First-principles data

orthorhombic Cu2MgSiSe2Te2 (Fmm2, #42)
functional: PBEsol+U
hole effective mass (harmonic mean over directions): 0.296 mₑ

Ga3InAs2Sb2 (Pmm2)
functional: LDA+SOC
formation enthalpy: -0.16 eV/atom

tetragonal DyCoSi3 (I4mm, #107)
functional: HSE12s
density of states within about 0.2 eV of the Fermi energy: 1.020 states/eV per atom
spin polarisation of the electronic states near the Fermi level: -79.15 %
maximum local spin moment: 4.773 μB

Hf2ZrN (Cmmm), -1.2% uniaxial strain along [010]
functional: MACE-MPA-0 (machine-learned potential)
volume per atom: 17.6 Å³/atom

rhombohedral In5N3P2 (R-3m, #166)
functional: r2SCAN meta-GGA
theoretical bandgap energy: 0.00 eV

tetragonal Sr2AgO4 (I4/mmm, #139)
functional: r²SCAN+rVV10
density of states within about 0.2 eV of the Fermi energy: 0.091 states/eV per atom

tetragonal Cu2GaBS4 (I-4, #82)
functional: HSE06 hybrid DFT
theoretical bandgap energy: 3.12 eV

hexagonal SrHgSi (P63/mmc, #194)
functional: r2SCAN meta-GGA
volume per atom: 26.2 Å³/atom

tetragonal FeRh3Al2 (P4/mmm, #123), under uniaxial strain of +3% in the [100] direction, other dimensions fixed
functional: SevenNet-l3i5 (machine-learned potential)
remark: without LO-TO splitting
highest phonon wavenumber at q = 0 (without LO–TO splitting): 353 cm^-1

cubic PdTl2F6 (Fm-3m, #225)
functional: HSE03
theoretical minimum direct energy gap: 2.721 eV

layered perovskite Sr2TiO4, +0.5% equibiaxial strain in (110)
functional: HSE06 hybrid DFT
volume per atom: 13.6 Å³/atom
measured: unstrained Sr2TiO4 (I4/mmm): volume = 13.58 Å³/atom (diffraction)

Pb3SnSe3Te (R3m)
functional: MACE-MPA-0 (machine-learned potential)
C44: 31.59 GPa
VRH Poisson's ratio: 0.288
polycrystalline longitudinal sound velocity: 3.075 km/s
polycrystalline transverse sound velocity: 1.677 km/s
θD^el: 177.6 K

tetragonal Ba5Sb2OTe (P4/mmm, #123)
functional: DFT (PBEsol)
volume per atom: 37.1 Å³/atom

tetragonal Pb2TiHfO6 (P4mm, #99)
functional: DFT (PBEsol)
lowest optical-branch frequency at the BZ center (negative for an imaginary mode): -50.54 cm^-1
orientationally averaged electronic relative permittivity εr,∞: 6.693
long-wavelength refractive index n∞ averaged over polarisation directions: 2.587
birefringence n∥ − n⊥ relative to the optic axis: -0.084

TiNiSb (P4/nmm)
functional: SevenNet-l3i5 (machine-learned potential)
remark: without LO-TO splitting
highest phonon wavenumber at q = 0 (without LO–TO splitting): 242 cm^-1

triclinic RuAl7 (P-1, #2)
functional: DFT-LDA
density of states within about 0.2 eV of the Fermi energy: 0.456 states/eV per atom

hexagonal ZnO (P63mc, #186), +1% equibiaxial strain in (11-20)
functional: DFT (PBEsol)
theoretical minimum direct energy gap: 0.570 eV
measured: unstrained ZnO (adamantine, P63mc): band gap = 3.3 eV (300 K)

monoclinic Ta2W2Ru (C2/m, #12)
functional: PET-MAD-S 1.6 (machine-learned potential)
volume per atom: 16.2 Å³/atom

orthorhombic CdMg4STe4 (Imm2, #44)
functional: DFT-LDA
remark: doubtful: it includes the strain energy of another functional's geometry
formation enthalpy: -0.80 eV/atom

trigonal NbSnS2Se2 (P-3m1, #164), under biaxial strain of +2.4% in the (0001) plane, other dimensions fixed
functional: rVV10
remark: without LO-TO splitting
highest phonon wavenumber at q = 0 (without LO–TO splitting): 320 cm^-1

tetragonal InSn (P4/mmm, #123)
functional: SevenNet-0 (machine-learned potential)
remark: without LO-TO splitting
highest phonon wavenumber at q = 0 (without LO–TO splitting): 48 cm^-1

orthorhombic Ru2AlNi (Pmm2, #25)
functional: MACE-MPA-0 (machine-learned potential)
lowest optical-branch frequency at the BZ center (negative for an imaginary mode): 128.1 cm^-1

rhombohedral Pb2TeI2 (R-3m, #166)
functional: DFT-LDA
formation enthalpy: -0.70 eV/atom

monoclinic NaHTe (P21/m, #11)
functional: DFT (PBEsol)
Hill-averaged shear modulus GH: 4.52 GPa
Hill-averaged Young's modulus: 12.41 GPa
VRH Poisson's ratio: 0.373
polycrystalline longitudinal sound velocity: 2.479 km/s
polycrystalline transverse sound velocity: 1.114 km/s

orthorhombic ordered Cd0.75Zn0.25Te (Amm2, #38), under uniaxial strain of +3% in the [100] direction, other dimensions fixed
functional: PBE0-1/3
theoretical bandgap energy: 2.63 eV

monoclinic LaAu2Sn2 (P21/m, #11)
functional: r2SCAN meta-GGA
volume per atom: 24.5 Å³/atom

tetragonal Sc2ZrN3 (I4/mmm, #139)
functional: vdW-DF-C09
density of states within about 0.2 eV of the Fermi energy: 0.180 states/eV per atom

monoclinic Ta2S5 (C2/c, #15)
functional: PET-OMat-S (machine-learned potential)
volume per atom: 24.4 Å³/atom

rhombohedral YCd2SbO6 (R3, #146)
functional: ωB97X
theoretical minimum direct energy gap: 8.481 eV

tetragonal HfGe2N4 (I-42d, #122)
functional: r2SCAN meta-GGA
remark: doubtful: the cell and its end members may not have kept one structure
mixing enthalpy with respect to I-43d Hf3N4 and I-43d Ge3N4: 72.85 meV/atom

monoclinic Zn3PdAg (C2/c, #15), under 2.5 GPa pressure
functional: r2SCAN meta-GGA
remark: without LO-TO splitting
highest phonon wavenumber at q = 0 (without LO–TO splitting): 217 cm^-1

CuGaSi2O6 (R32)
functional: SevenNet-0 (machine-learned potential)
formation enthalpy: -1.79 eV/atom